| Crystal | Symmetry | System | Method | Remark | Result | experiment |
|---|---|---|---|---|---|---|
| zincblende beryllium oxide | - | (1 1 0) facet, 13.4 Å thick film | DFT (PBEsol) | - | E_vac − E_CBM 1.41 eV | BeO (P63mc): electron affinity 1.5 eV |
| cubic perovskite barium zirconate | - | hydrogen at the oxygen position, 1 out of 24 | HSE06 hybrid DFT | - | theoretical largest energy gap near the Fermi level 4.679 eV; theoretical energy gap between occupied and unoccupied states 0.000 eV | undoped BaZrO3 (cubic perovskite, Pm-3m): band gap 5.33 eV |
| Ta5W4Ru intermetallic | P4/mmm, No. 123 | (1 1 0) facet, 6.8 Å thick film | r2SCAN meta-GGA | - | surface energy γ 3.18 J/m2 | - |
| ZrIrSi (zirconium iridium silicide) | Pnma, No. 62 | - | DFT (PBEsol) | - | formation enthalpy -1.17 eV/atom | - |
| HfV3In2C2 (hafnium vanadium indium carbide) | P3m1, No. 156 | - | DFT (PBEsol) | - | average DOS within approximately ±0.4 eV of the Fermi level 0.628 states/eV per atom | - |
| BeMg2ZnS4 | C2 | - | HSE06 hybrid DFT | - | cell volume per atom 19.6 Å3/atom | - |
| MgYAlGe2 (magnesium yttrium aluminum germanide) | P3m1, No. 156 | (11-20) facet, 4.2 Å thick film | DFT (PBEsol) | - | E_vac − E_CBM 3.64 eV | - |
| AuCuIn4 | P4/mmm | (101) surface, 3.7 Å film | WC | - | average DOS within approximately ±0.2 eV of the Fermi level 0.423 states/eV per atom | - |
| Pt7Ag5 intermetallic | P2/m, No. 10 | gold at the silver position (next to 5 Ag and 7 Pt), 1 out of 10 | SOGGA | - | average DOS within approximately ±0.4 eV of the Fermi level 0.895 states/eV per atom | - |
| Sc2ZrAl6 | P6/mmm | (10-10) surface, 13.3 Å film | SG4 | - | theoretical E_g 0.00 eV | - |
| LiAgPb2Cl6 (lithium silver lead chloride) | R3, No. 146 | neutral interstitial oxygen atom, 40-site supercell, all Δμ = 0 relative to the elemental phases | LAK | doubtful: it includes the strain energy of another functional's geometry | formation energy E_f 0.91 eV | - |
| C1 Ge8 Sn1 | R3m, No. 160 | - | r2SCAN meta-GGA | - | formation enthalpy 0.33 eV/atom | - |
| WPdNi6 intermetallic | P4/mmm, No. 123 | neutral tungsten vacancy, 32-site supercell, all Δμ = 0 relative to the elemental phases | PET-OMat-S (machine-learned potential) | - | formation energy E_f 2.09 eV | - |
| NiWO4 | P2/c | Ga substituting for W, 1 in 4 | HISS | not the ground state | theoretical largest energy gap near the Fermi level 1.840 eV; theoretical energy gap between occupied and unoccupied states 1.840 eV; total spin moment per cell 5 Bohr magnetons; largest atomic spin magnetic moment 1.755 Bohr magnetons | undoped NiWO4 (monoclinic wolframite, P2/c): band gap 3.0 eV (powder, 300 K, optical absorption) |
| Ta2Mo2C3 | C2/m | - | r2SCAN meta-GGA | - | average DOS within approximately ±0.2 eV of the Fermi level 0.388 states/eV per atom | - |
| HgMnO3 (mercury manganese oxide) | R-3, No. 148 | - | r2SCAN+rVV10 | - | largest atomic spin magnetic moment 2.612 Bohr magnetons | - |
| LaYO3 (lanthanum yttrium oxide) | P-6m2, No. 187 | nitrogen at the oxygen position, 1 out of 18 | r2SCAN+D3(BJ) | - | substitutional energy 5.37 eV | - |
| orthorhombic perovskite lanthanum gallate | - | cadmium at the gallium position, 1 out of 8 | HSE06 hybrid DFT | - | theoretical largest energy gap near the Fermi level 4.142 eV; theoretical energy gap between occupied and unoccupied states 0.585 eV; total spin moment per cell 1 Bohr magnetons; largest atomic spin magnetic moment 0.191 Bohr magnetons | undoped LaGaO3 (Pnma): band gap 4.4 eV |
| TiMoSi4 (titanium molybdenum silicide) | C2/m, No. 12 | (0 0 1) facet, 14.1 Å thick film | r2SCAN meta-GGA | - | vacuum work function 4.36 eV | - |
| Ru5Rh intermetallic | P-6m2, No. 187 | (11-20) facet, 8.1 Å thick film | DFT (PBEsol) | - | surface energy γ 3.75 J/m2 | - |
| Gd2Ti2O7 | Fd-3m | - | DFT (PBEsol) | - | largest atomic spin magnetic moment 6.745 Bohr magnetons | ordered moment 7 μB (pyrochlore, polycrystal, for Gd, 0.8 K, on the ordered three quarters of Gd spins, intermediate phase, 160Gd-enriched, polarised neutron diffraction) |
| WMo4S10 (tungsten molybdenum sulfide) | Cm, No. 8 | two-dimensional structure, 2 monolayers | r2SCAN+D3(BJ) | - | orientationally averaged effective hole mass (harmonic average) 1.010 m₀ | - |
| Hf2AlB6 | P6/mmm | (10-10) surface, 13.9 Å film | DFT (PBEsol) | - | surface energy γ 3.60 J/m2 | - |
| Ca3La3Pd4 intermetallic | C2, No. 5 | neutral lanthanum vacancy (site 1 of 2), 30-site supercell, all Δμ = 0 relative to the elemental phases | MACE-MPA-0 (machine-learned potential) | - | formation energy E_f 2.44 eV | - |
| ZrGeSeTe3 | Cmc21 | sheet, 1 layer | DFT-LDA | - | IP 5.04 eV | - |
| Mo2 S3 Te1 | Pmm2, No. 25 | indium at the molybdenum position (site 4 of 4), 1 out of 8 | rVV10 | - | substitutional energy 4.21 eV | - |
| Cu2VS4 (copper vanadium sulfide) | P-42m, No. 111 | two-dimensional structure, 1L nanosheet | r2SCAN meta-GGA | - | vacuum work function 6.16 eV | - |
| La3ScSn12 | P4/mmm | neutral Sn vacancy (site 1 of 5), 32-atom cell | r2SCAN meta-GGA | - | mean outward NN displacement Δr around the defect -0.031 Å; largest host-atom relaxation distance 0.171 Å | - |
| Y2NiZn7 intermetallic | P-4m2, No. 115 | neutral zinc self-interstitial, 30-site supercell, all Δμ = 0 relative to the elemental phases | AM05 | doubtful: it includes the strain energy of another functional's geometry | formation energy E_f 0.32 eV | - |
| Pd9Sn2Bi intermetallic | P4/mmm, No. 123 | - | PET-OMAD-S (machine-learned potential) | - | compression modulus 154 GPa | - |
| As1 Co1 Te1 | P213, No. 198 | sulfur at the arsenic position, 1 out of 16 | r2SCAN meta-GGA | - | a 5.984 Å; average of the 4 shortest interatomic distances from the doping site 2.425 Å; relative variation of the volume per atom -0.237 % | - |
| Ag2Al | P4/nmm | (100) surface, 7.1 Å film | r2SCAN meta-GGA | - | vacuum work function 3.94 eV | - |